Calculated properties

formula  symmetry  case  method  remark  result  measured
MoHfSe₂Te₂  P2/m  -  r²SCAN  -  calculated band-gap energy 0.00 eV  -
ordered Mg$_{0.875}$Zn$_{0.125}$O  P2/m  -  PBE0@PBE  -  calculated band-gap energy 6.18 eV  -
pyrite-type RuS2  Pa-3  at 9 GPa  B3LYP  -  calculated direct gap E$_g$,dir 2.642 eV  RuS2 (Pa-3) at ambient pressure: smallest direct gap 1.85 eV
alpha-quartz SiO2  P3121  -2.4% biaxial strain in the (0001) plane  PBEsol  -  ε(0) 4.8  unstrained SiO2 (quartz, P3121): static permittivity 4.6 (298 K, at 1 MHz)
W$_4$GaS$_8$  F-43m  under biaxial strain of +1.5% in the (001) plane  r²SCAN  -  calculated band-gap energy 0.00 eV  -
Cs$_2$RbCr$_2$F$_9$  P6$_3$/mmc  -  PBE+U  -  mean atomic volume 19.0 Å3/atom  -
Mg2AsF  R-3m  at 10 GPa  PET-OMat-S (machine-learned potential)  -  mean atomic volume 14.7 Å3/atom  -
BaFe2S3  Cmcm  -  PBEsol  -  electronic density of states near the Fermi level (within about 0.4 eV) 0.639 states/eV per atom  -
Nd3Tl  Pm-3m  -  r²SCAN  -  mean atomic volume 30.8 Å3/atom  volume 30.03 Å³/atom (diffraction)
ordered Si$_{0.25}$Ge$_{0.75}$  P3m1  under biaxial strain of -1.5% in the (0001) plane  PBE  -  mean atomic volume 22.4 Å3/atom  -
Ti3AlSi  Pm-3m  -  PET-MAD-S 1.6 (machine-learned potential)  -  E$_{form}$ 0.08 eV/atom  -
ordered GaP$_{0.25}$Sb$_{0.75}$  Pmm2  -  SCAN  doubtful: it includes the strain energy of another functional's geometry  E$_{form}$ -0.19 eV/atom  -
MgCdSe2  R3m  -0.5% biaxial strain in the (10-10) plane  PBE  doubtful  mean electronic dielectric constant ε$_∞$ 5.918; mean long-wavelength refractive index 2.433  -
AuCuIn  Cmcm  -  LDA  -  calculated band-gap energy 0.00 eV  -
PdFeCo$_3$Ni$_3$  P4mm  -  AM05  -  electronic density of states near the Fermi level (within about 0.2 eV) 1.061 states/eV per atom; DOS spin polarization near E$_F$ -67.65 %; max. atomic spin moment m$_s$ 2.666 μ_B  -
WTi$_2$VSe$_8$  Cmm2  -  r²SCAN  -  E$_{form}$ -0.80 eV/atom  -